First-principles data

| Formula | Space group | System | measured | Method | Result |
|---|---|---|---|---|---|
| La2Zn2AsSbO2 | P4mm, no. 99 | Cd-for-Zn substitution, on 1 of 8 sublattice sites | - | OFR2 | calculated width of the largest electronic gap close to EF 0.366 eV; calculated electronic gap between occupied and empty levels 0.366 eV |
| WMo3SSe7 | P3m1, no. 156 | - | - | DD-r2SCANH | calculated width of the largest electronic gap close to EF 0.991 eV; calculated electronic gap between occupied and empty levels 0.991 eV |
| Ba2TiSnO6 | Amm2 | Sr substituting for Ba, 1 in 6 | - | AM05 | calculated width of the largest electronic gap close to EF 2.064 eV; calculated electronic gap between occupied and empty levels 2.064 eV |
| magnesium zinc oxide (MgZn6O7) | R3, no. 146 | - | - | DSH | calculated width of the largest electronic gap close to EF 4.056 eV; calculated electronic gap between occupied and empty levels 4.056 eV |
| lanthanum indium zinc telluride (LaInZnTe3) | Cmcm, no. 63 | Al-for-Zn substitution, on 1 of 6 sublattice sites | - | TM | calculated width of the largest electronic gap close to EF 1.060 eV; calculated electronic gap between occupied and empty levels 0.000 eV |
| Fr2NaAlCl6 | Fm-3m | - | - | HISS | calculated width of the largest electronic gap close to EF 6.278 eV; calculated electronic gap between occupied and empty levels 6.278 eV |
| MnSe (manganese selenide) | Pmm2, no. 25 | - | MnSe (NaCl type, Fm-3m): band gap = 2.5 eV | r2SCAN+rVV10 | calculated width of the largest electronic gap close to EF 1.324 eV; calculated electronic gap between occupied and empty levels 1.324 eV |
| AgCrO3F | C2/m, no. 12 | N-for-O substitution (1-fold site), 8.33% N substitution | - | rVV10 | calculated width of the largest electronic gap close to EF 0.869 eV; calculated electronic gap between occupied and empty levels 0.317 eV |
| cesium beryllium chloride (CsBeCl3) | C2/m, no. 12 | - | - | SCAN+rVV10 | calculated width of the largest electronic gap close to EF 6.232 eV; calculated electronic gap between occupied and empty levels 6.232 eV |
| layered perovskite K2SrTa2O7 | - | - | optical gap = 3.8 eV (roughly, at an unstated temperature, by diffuse reflectance, on a powder) | HSE06 | calculated width of the largest electronic gap close to EF 3.534 eV; calculated electronic gap between occupied and empty levels 3.534 eV |
| Na3MoCl6 (sodium hexachloromolybdate(III)) | P-31c, no. 163 | - | - | DD-RSH-CAM | calculated width of the largest electronic gap close to EF 6.476 eV; calculated electronic gap between occupied and empty levels 6.476 eV; highest spin moment of any atom 2.397 Bohr magnetons |
| Cd3SeTe2 | Cc, no. 9 | - | - | HSE06 | calculated width of the largest electronic gap close to EF 1.410 eV; calculated electronic gap between occupied and empty levels 1.410 eV |